First-principles data

Crystal	Symmetry	System	Method	Remark	Result	experiment
LaFBrI	R3m	-	HSE06+D3	-	mean atomic volume 30 Å3/atom	-
VSn2Se4Te2	C2/m	-	r2SCAN+rVV10	not the ground state	ΔEf -0.4 eV/atom	-
Ca3BeN2O	P4/mmm	-	BLYP	-	electron effective mass m* 0.36 m_e	-
MgO	P3m1	-	HSE06	-	computed band gap 5.1 eV	MgO (Fm-3m): band gap 7.8 eV
ordered Ga0.5Al0.5As0.75Sb0.25	C2	(001) biaxial strain, ε = -3%	PET-OMAD-S+D3(BJ) (machine-learned potential)	without LO-TO splitting	highest optical phonon frequency at Γ 380 1/cm	-
SrCaPt3Zn	R3m	+1.5% strain along the [1-100] axis, no transverse cell relaxation	BEEF-vdW	-	electronic density of states near the Fermi level (within about 0.2 eV) 0.326 states/eV per atom; E(ε) − E(0) 2.101 meV/atom; σ (uniaxial, tension positive) 2.237 GPa	-
Al2STe2	Imm2	-	HSE06	-	computed band gap 3.2 eV	-
CaAgGe	P6_3/mmc	-	GAM	doubtful: it relaxed to a cell whose proportions differ from the given one's by over 8%	ΔEf -0.1 eV/atom	-